DFT results

- monoclinic Ga$_{2}$In$_{4}$Se$_{5}$Te (Cm), sheet, 1 layer thick: PET-OMat-S+D3(BJ) (machine-learned potential) formation energy from the elements -0.38 eV per atom
- orthorhombic Ge$_{2}$SSe (Pmc2$_{1}$), sheet, 1 layer thick: PET-OMat-S (machine-learned potential) (remark: doubtful: it includes the strain energy of another functional's geometry) formation energy from the elements -0.21 eV per atom
- rhombohedral GaP (R$\bar{3}$m): PET-OMAD-S (machine-learned potential) formation energy from the elements -0.28 eV per atom [measured: GaP (F-43m): formation enthalpy -103.2 kJ/mol (298 K, tin solution calorimetry)]
- Sb$_{2}$Se$_{3}$, sheet: r2SCAN meta-GGA (remark: doubtful: it includes the strain energy of another functional's geometry) formation energy from the elements -0.24 eV per atom
- SnPtSe4 (P2/m): PBE+D3(BJ) formation energy from the elements -0.39 eV per atom
- orthorhombic AgCuIn$_{2}$Se$_{8}$Zn$_{4}$ (Amm2): PBE+D3 formation energy from the elements -0.59 eV per atom
- SnSi5 (I-4m2): DFT-LDA (remark: doubtful: it includes the strain energy of another functional's geometry) formation energy from the elements 0.09 eV per atom
- BaScGeSi (Amm2): GGA-PBE formation energy from the elements -0.47 eV per atom
- triclinic GeMg$_{4}$N$_{8}$Si$_{2}$Sn (P1): GGA-PBE (remark: doubtful: it includes the strain energy of another functional's geometry) formation energy from the elements -0.87 eV per atom
- hexagonal Fe$_{6}$NiPt (P$\bar{6}$m2): revTPSS (remark: doubtful: it includes the strain energy of another functional's geometry) formation energy from the elements 0.08 eV per atom
- rhombohedral BiSbSeTe$_{2}$ (R3m): MACE-MPA-0+D3(BJ) (machine-learned potential) formation energy from the elements -0.27 eV per atom
- GaAl3Sb2As2 (Pm): GGA-PBEsol formation energy from the elements -0.23 eV per atom
- orthorhombic CHf$_{2}$N (Pmmn): PET-OMAD-S (machine-learned potential) formation energy from the elements -1.55 eV per atom
- α-PbF2 (Pnma): DFT-LDA (remark: doubtful: it includes the strain energy of another functional's geometry) formation energy from the elements -2.52 eV per atom [measured: formation enthalpy -664 kJ/mol, or -2.294 eV/atom (orthorhombic)]
- Al$_{2}$GaIn$_{3}$Se$_{6}$, sheet: revTPSS (remark: doubtful: it includes the strain energy of another functional's geometry) formation energy from the elements -0.58 eV per atom
- Hf$_{3}$S$_{8}$Zr, sheet: r2SCAN meta-GGA formation energy from the elements -1.81 eV per atom